DFT results

With rMS-RPBEl, we obtain for CaScSb$_2$ (space group I4/mmm) a theoretical bandgap energy of 0.0 eV. With rVV10, we obtain for C$_{11}$H$_{20}$N$_2$O$_3$ (space group P1) (pressurized to 4 GPa) an average volume per atom of 7 Å^3/atom. When C11H20N2O3 (P1) at ambient pressure is measured, the volume is 8.64 Å³/atom (298 K, diffraction). With DFT (LDA), we obtain for K$_3$Cl$_2$Br (space group P$\bar{3}$m1) an average volume per atom of 29 Å^3/atom. Calculations on Cd3PbS3Se (space group P4/mmm) with vdW-DF2 yield a DOS within ~0.2 eV of E$_F$ of 0.147 states/eV per atom. Calculations on Mn$_2$Pd$_3$Ag$_4$Au$_2$ (space group C2/m) (ferromagnetic (001) planes stacked antiferromagnetically) with DFT-HSE06 yield an average volume per atom of 17 Å^3/atom. Calculations on MgCu$_2$Ga (space group I$\bar{4}$m2) with MACE-MPA-0 (machine-learned potential) yield a bulk elastic modulus of 83 GPa. Calculations on CClN (space group Pmmn) (pressurized to 1.5 GPa) with r2SCAN+D3(BJ) yield an electron band mass of 0.83 m0. Calculations on K$_2$Se$_5$ (space group C2/m) (pressurized to 1 GPa) with DFT (LDA) yield an electron band mass of 0.37 m0. Calculations on double perovskite NaLa$_2$TaO$_6$ (+1.5% [010]/[001] shear strain) with DFT-PBEsol yield an energy difference ΔE with respect to the unstrained lattice of 0.618 meV per atom and a tangential stress of 0.972 GPa. With DFT-r2SCAN, we obtain for FePt2Ni8 (space group C2/m) a DOS within ~0.4 eV of E$_F$ of 0.899 states/eV per atom, a spin polarisation near the Fermi level of -64.92 % and a maximum site-projected spin moment of 3.203 μB. Calculations on Pt$_2$TaTe$_6$ (space group C2/m) (lattice parameters set to Zr$_2$TaTe$_6$ values) with r2SCAN+rVV10 yield a ⟨d$_{NN}$⟩ of 2.712 Å and an average of the 6 shortest interatomic distances from the Pt site of 2.702 Å. Calculations on Sc$_2$BC$_2$ (space group I4/mmm) (biaxially strained by +1.5% in the (001) plane) with DFT (LDA) (remark: without LO-TO splitting) yield a highest optical phonon frequency at Γ of 1348 1/cm. Calculations on Hf$_4$NbFe$_5$ (space group P4/mmm) (nonmagnetic calculation) with DFT-PBEsol yield a lattice constant a of 3.078 Å, a cell parameter along the c axis of 15.36 Å, a crystallographic density D$_x$ of 12.39 g/cc and a ⟨d$_{NN}$⟩ of 2.651 Å. Calculations on TaWIr$_3$Co$_3$ (space group Amm2) (pressurized to 20 GPa) with DFT-r2SCAN yield a longest W–neighbour distance in the first coordination sphere of 2.714 Å and a relative change in volume ΔV/V$_0$ of -5.775 %. With DFT-r2SCAN, we obtain for Co$_5$Ge (space group P$\bar{3}$m1) a theoretical bandgap energy of 0.0 eV. With AM05, we obtain for CsRbH2 (space group P4/mmm) (+2.4% biaxial strain in the (110) plane, other dimensions held) a theoretical direct gap E$_g$,dir of 2.804 eV. Calculations on CaUSi4 (space group Cm) with SevenNet-0 (machine-learned potential) (remark: not the ground state) yield a modulus of rigidity (Hill average) of 24.55 GPa, a Young's modulus E in the Hill approximation of 66.66 GPa, a max. Γ phonon freq. (computed cell) of 439.3 1/cm, a total-energy difference E − E(ordered Pmma) of -0.444 meV per atom, a Voigt-Reuss-Hill Poisson ratio ν$_{VRH}$ of 0.357 and a polycrystalline P-wave velocity of 4.433 km/s. Calculations on Co$_3$AsO$_8$ (space group R$\bar{3}$m) (pressurized to 20 GPa) with PBEsol+DMFT yield a max. long-lived d moment (PM state) of 0.586 μB, a maximum short-time (τ = 0) d-shell moment of 1.394 μB and a mass enhancement m*/m of 2.093. Calculations on Fe$_3$Co$_4$Ge$_2$ (space group P$\bar{3}$m1) with HISS yield a theoretical bandgap energy of 0.0 eV. Calculations on Zr$_3$Co$_2$Cu$_3$ (space group P$\bar{6}$2m) (uniaxial strain ∥ [0001]: -1.5%) with DFT-r2SCAN yield an average Poisson strain of 0.597 %. With HSE06+D3, we obtain for ScSiS3 (space group P-31m) an average volume per atom of 22 Å^3/atom. Calculations on Zr$_2$MnS$_4$ (space group Fd$\bar{3}$m) (moments aligned ferromagnetically) with DFT (LDA) yield a DOS within ~0.4 eV of E$_F$ of 0.602 states/eV per atom, a spin polarisation near the Fermi level of -30.74 % and a maximum site-projected spin moment of 3.622 μB. Calculations on C$_3$H$_8$ClNO$_4$ (space group P2$_1$/c) (pressurized to 1 GPa) with HSE06+D3 yield an average volume per atom of 9 Å^3/atom. Measurements on C3H8ClNO4 (P21/c) at ambient pressure find a volume of 9.71 Å³/atom (293 K, diffraction). Calculations on Ni$_3$In$_2$Bi (space group P6/mmm) (biaxially strained by +2.25% in the (0001) plane) with OFR2 yield a DOS within ~0.2 eV of E$_F$ of 0.737 states/eV per atom, an energy difference ΔE with respect to the unstrained lattice of 11.72 meV per atom and an average in-plane normal stress (+ tensile, − compressive) of 4.453 GPa. Calculations on YHf$_2$N$_3$ (space group I4/mmm) with DFT-r2SCAN yield a DOS within ~0.2 eV of E$_F$ of 0.228 states/eV per atom. With DFT-PBEsol, we obtain for Pt2Cu4Al (space group R3m) (on the lattice of Ni2Cu4Al) a ⟨d$_{NN}$⟩ of 2.440 Å and an average of the 12 shortest interatomic distances from the Pt site of 2.623 Å. With DFT-r2SCAN, we obtain for CrMnCo$_4$Al$_2$ (space group P4/mmm) a magnetic moment of 0.9 μ_B/atom. With vdW-DF3-opt2, we obtain for CaAgBi (space group P6$_3$mc) (pressurized to 6 GPa) an average volume per atom of 24 Å^3/atom. Calculations on Pd$_2$Ni$_3$GeSi$_3$ (space group Amm2) (+3.6% [010]/[100] shear strain) with DFT-r2SCAN yield a theoretical bandgap energy of 0.0 eV. With PBEsol+DMFT, we obtain for YMn2Ga2 (space group I4/mmm) (remark: not the ground state) a max. long-lived d moment (PM state) of 2.764 μB and a maximum short-time (τ = 0) d-shell moment of 3.151 μB. Calculations on Na2Hg2GeSn (space group P-6m2) with PBEsol+SOC yield an average volume per atom of 23 Å^3/atom. Calculations on NiMoCl$_6$ (space group R$\bar{3}$) with SOGGA yield an average volume per atom of 20 Å^3/atom.